crystal	symmetry	case	functional	remark	result	measured
LuAl3	P63/mmc	(0001) surface, 6.9 Å film	r²SCAN	doubtful	average DOS within approximately ±0.2 eV of the Fermi level 0.392 states/eV per atom	-
rhombohedral Hf8C5	R-3m	-	PBE	doubtful: the average over energy may be far from the value at the Fermi level itself, and can even change the other way	average DOS within approximately ±0.4 eV of the Fermi level 0.400 states/eV per atom	-
(001)-oriented rutile tin dioxide surface	P42/mnm	4.8 Å film	PET-OMat-S (machine-learned potential)	-	surface energy γ 1.92 J m-2	-
rock-salt TiN	Fm-3m	neutral Ti vacancy, 32-atom cell	r²SCAN	-	average DOS within approximately ±0.4 eV of the Fermi level 0.412 states/eV per atom	-
trigonal platinum diarsenide	P-3m1	neutral antisite arsenic on the platinum sublattice, 27-atom cell	PBE+D3(BJ)	-	average DOS within approximately ±0.4 eV of the Fermi level 0.447 states/eV per atom	-
monoclinic HfGeN2O	Cc	-	PBE	doubtful	hole effective mass (harmonic mean over directions) 2.811 m0	-
spinel cadmium chromium selenide	Fd-3m	neutral cadmium-site vacancy, 28-atom cell, from the pure elements	LDA	doubtful: it includes the strain energy of another functional's geometry	energy of formation 1.99 eV	-
WMoC	P3m1	(11-20) surface, 6.1 Å film	PBEsol	-	work function 4.29 eV	-
Ni3Fe	I4/mmm	(100) surface, 7.0 Å film	LDA	-	work function 5.06 eV	-
(110)-oriented monoclinic SrZn2N2 surface	P2/m	7.6 Å film	vdW-DF	-	average DOS within approximately ±0.2 eV of the Fermi level 0.154 states/eV per atom	-
epsilon-Ag3Sn	Pmmn	(100) surface, 7.2 Å film	CHGNet 0.3.0 (machine-learned potential)	-	surface energy γ 0.30 J m-2	-
triclinic Na5H7Se4O18	P-1	-	r²SCAN	-	lattice parameter a 5.923 Å; b-axis lattice constant 7.240 Å; cell length c 9.829 Å	a = 5.954 Å (diffraction, on the paper's own axes)
Sc3GaAl2N6	P1	In substituting for Al (site 1 of 2), 1 in 4	PBEsol	-	calculated largest energy gap near the Fermi level 2.732 eV; calculated highest occupied to lowest unoccupied eigenvalue gap 2.732 eV	-
monoclinic W3MoTe7Se	Pm	-	MACE-MPA-0 (machine-learned potential)	doubtful: it includes the strain energy of another functional's geometry	energy relative to the composition-weighted average of W3MoTe8 and W3MoSe8 in their Pm forms 18.43 meV/atom	-
monoclinic InSb3Te6	Pm	isolated sheet, 2 layers	PBE+D3(BJ)	doubtful	IP 4.69 eV	-
(11-20)-oriented trigonal GaAlP2 surface	P3m1	3.8 Å film	optB88-vdW	-	IP 5.86 eV	-